Simulation summary

| Crystal | Symmetry | System | Method | Remark | Result | experiment |
|---|---|---|---|---|---|---|
| high-temperature clinoenstatite (MgSiO$_3$) | C2/c, #15 | - | r²SCAN | - | enthalpy of formation -3.1 eV/atom | MgSiO3 (enstatite, Pbca): formation enthalpy -1549 kJ/mol (298 K) |
| γ-BaAlF$_5$ | - | - | HSE | - | calculated smallest direct band-gap energy E$_g$,dir 9.94 eV | - |
| monoclinic Tb$_3$CoNi | C2/m, #12 | - | PBEsol+DMFT at 600 K with a fixed double counting, paramagnetic | 4f levels left out; 4f moments left out | DMFT bandgap E$_g$ in the PM phase 0.0 eV; effective mass enhancement from dynamical mean-field theory 1.10; DMFT Sommerfeld coefficient per mole of formula units 12.1 mJ/(mol K²); largest instantaneous local magnetic moment along one axis from DMFT 1.43 Bohr magnetons; max. long-lived local moment m$_z$ (DMFT, PM phase) 0.10 Bohr magnetons | - |
| Heusler Co$_2$FeGa | - | - | r²SCAN | - | net magnetic moment μ 1.3 μB/atom | saturation moment per atom 1.29 μB |
| monoclinic Li$_3$Ca$_2$Ni$_3$N$_3$ | P2/m, #10 | - | r²SCAN | the magnetic order is undecided | maximum atomic magnetic moment μ$_{max}$ 0.62 Bohr magnetons; volume magnetization μ$_{0M}$ 0.00 T; absolute DOS spin polarization at E$_F$ 0.00 %; energetic preference for ferromagnetism over the lowest-lying alternative ordering -1 meV per magnetic atom | - |
| t-HfO$_2$ | - | - | derived from r2SCAN and from the RPA on formation and cohesion (on r2SCAN's orbitals) | - | shift in formation energy E$_f$ on going from DFT to RPA 0.024 eV/atom | - |
| monoclinic HfNb$_2$C$_2$ | C2/c, #15 | (11$\bar{1}$) facet | r²SCAN | - | work function φ 3.3 eV | - |
| FeB-type HfSi | Pnma, #62 | - | r²SCAN | - | net magnetic moment μ 0.0 μB/atom | - |
| cubic DyThNi$_4$ | F$\bar{4}$3m, #216 | - | r²SCAN | 4f levels left out | calculated bandgap 0.0 eV | - |
| tetragonal ZnAl$_2$GeN$_4$ | I$\bar{4}$2m, #121 | - | r2SCAN+rVV10 | - | G 116 GPa; tensile modulus 293 GPa | - |
| rhombohedral Mn$_4$Co$_8$Ga$_3$Ge | R$\bar{3}$m, #166 | - | r²SCAN | - | calculated bandgap 0.0 eV | - |
| monoclinic Ra$_3$Si$_4$P$_6$ | P2$_1$/m, #11 | - | r²SCAN | - | bulk modulus K 53 GPa | - |
| tetragonal Ga$_2$BiSb | I$\bar{4}$2d, #122 | - | optB86b-vdW | - | ρ$_{calc}$ 6.32 g/cm^3; electronic density of states at the Fermi level N(E$_F$) 0.04 per eV per atom | - |
| tetragonal Fe$_4$CoGa | P4/mmm, #123 | - | r²SCAN | - | volume per atom 12 Å3/atom | - |
| cubic BAs | F$\bar{4}$3m, #216 | (110) facet | r²SCAN | - | γ$_{surf}$ 1.6 J/m² | - |
| orthorhombic TmGaS$_3$ | Ama2, #40 | - | r2SCAN+rVV10 | - | volume per atom 25 Å3/atom | - |
| MgZr4O9 | C2/m | - | diffusion Monte Carlo on cohesion (with LDA's fixed nodes, against r2SCAN) | - | ΔE$_{coh}$ (DMC − DFT) 0.10 eV/atom | - |
| tetragonal SrPd$_2$Ge$_2$ | I4/mmm, #139 | - | r2SCAN+rVV10 | - | enthalpy of formation -0.7 eV/atom | - |
| SrIr2O6 | P-31m | - | r²SCAN | - | G 41 GPa; tensile modulus 109 GPa | - |
| Mg2HgZnSe4 | I-42m | - | HSE | - | calculated bandgap 2.1 eV | - |
| triclinic Zn$_2$V$_4$O$_9$ | P$\bar{1}$, #2 | - | r2SCAN+U | - | G 80 GPa; tensile modulus 213 GPa | - |
| calcite-type FeBO$_3$ | - | start: r²SCAN | G0W0@r2SCAN | - | fundamental gap from single-shot GW on top of r²SCAN 3.26 eV; smallest direct QP gap between same-spin bands from single-shot GW on r2SCAN 3.27 eV; spin splitting of the conduction band edge (r2SCAN+G0W0) 0.00 eV; valence band edge spin splitting (G0W0 on r2SCAN) 0.00 eV | - |
| tetragonal ZnSeO$_4$ | I$\bar{4}$, #82 | - | r²SCAN | - | G 7.7 GPa; tensile modulus 20 GPa | - |
| orthorhombic Al$_4$CO$_4$ | Cmc2$_1$, #36 | - | r2SCAN+rVV10 | - | volume per atom 12 Å3/atom | volume 12.46 Å³/atom (diffraction) |
| orthorhombic Mn$_2$CoGe | Imm2, #44 | (112) facet | r²SCAN | - | γ$_{surf}$ 1.2 J/m² | - |
| cubic V$_3$In$_2$C | P4$_1$32, #213 | - | r²SCAN | the magnetic order is undecided | maximum atomic magnetic moment μ$_{max}$ 0.79 Bohr magnetons; volume magnetization μ$_{0M}$ 0.01 T; absolute DOS spin polarization at E$_F$ 8 %; energetic preference for ferromagnetism over the lowest-lying alternative ordering -2 meV per magnetic atom | - |
| hexagonal ZrBe$_2$ | P6/mmm, #191 | - | r²SCAN | - | ρ$_{calc}$ 4.43 g/cm^3; cohesive energy per atom 4.61 eV/atom; electronic density of states at the Fermi level N(E$_F$) 0.559 per eV per atom | density 4.429 g/cm³ (X-ray density) |
| trigonal Ga$_4$V$_2$O$_9$ | P$\bar{3}$c1, #165 | - | r2SCAN+U | - | calculated smallest direct band-gap energy E$_g$,dir 1.03 eV | - |
| orthorhombic BaCaSi | Pnma, #62 | (201) facet | r²SCAN | - | γ$_{surf}$ 0.7 J/m² | - |
| orthorhombic Ca$_4$N$_2$S | Cmcm, #63 | - | diffusion Monte Carlo on cohesion (with LDA's fixed nodes, against r2SCAN+rVV10) | - | ΔE$_{coh}$ (DMC − DFT) -0.31 eV/atom | - |
| tetragonal ordered Mg$_{0.2}$Hg$_{0.4}$Cd$_{0.4}$Te | I$\bar{4}$m2, #119 | - | HSE | - | calculated smallest direct band-gap energy E$_g$,dir 1.05 eV; calculated energy gap including spin-orbit interaction 0.76 eV | - |
| rhombohedral W$_6$Fe$_7$ | R$\bar{3}$m, #166 | - | r²SCAN | - | G 112 GPa; tensile modulus 286 GPa | - |